Computed values

With r²SCAN+rVV10, we obtain for Ni2TaTe3 (P21/m) a volume per atom of 22.8 Å³/atom.

With r2SCAN, we obtain for Mg2CuAl3 (P63/mmc) a volume per atom of 16.8 Å³/atom.

With r2SCAN, we obtain for NaLaCu2Sb2 (P-3m1) a volume per atom of 24.1 Å³/atom.

Calculations on Na3YF6 (Fm-3m) with r²SCAN+rVV10 yield a volume per atom of 15.8 Å³/atom.

With r²SCAN+rVV10, we obtain for Pb2PoSe (R-3m) a volume per atom of 32.4 Å³/atom.

Calculations on Be9N (R-3m) with r2SCAN yield a volume per atom of 8.5 Å³/atom.

With PBE, we obtain for Cr3PtN (Pm-3m) a volume per atom of 11.6 Å³/atom.

Calculations on BaMg2SnGe (P4/nmm) with r²SCAN+rVV10 yield a volume per atom of 26.3 Å³/atom.

With r2SCAN, we obtain for CsBF4 (P4/n) a volume per atom of 16.6 Å³/atom. Experimentally, CsBF4 (Pnma) has a volume of 18.14 Å³/atom (diffraction).

Calculations on Ca2LaP2 (P-3m1) with optB86b-vdW yield a volume per atom of 31.2 Å³/atom.

With HSE06, we obtain for Ba2ZnF6 (I4/m) a volume per atom of 16.2 Å³/atom.

With r²SCAN+rVV10, we obtain for GeSiP2 (P3m1) a volume per atom of 21.3 Å³/atom.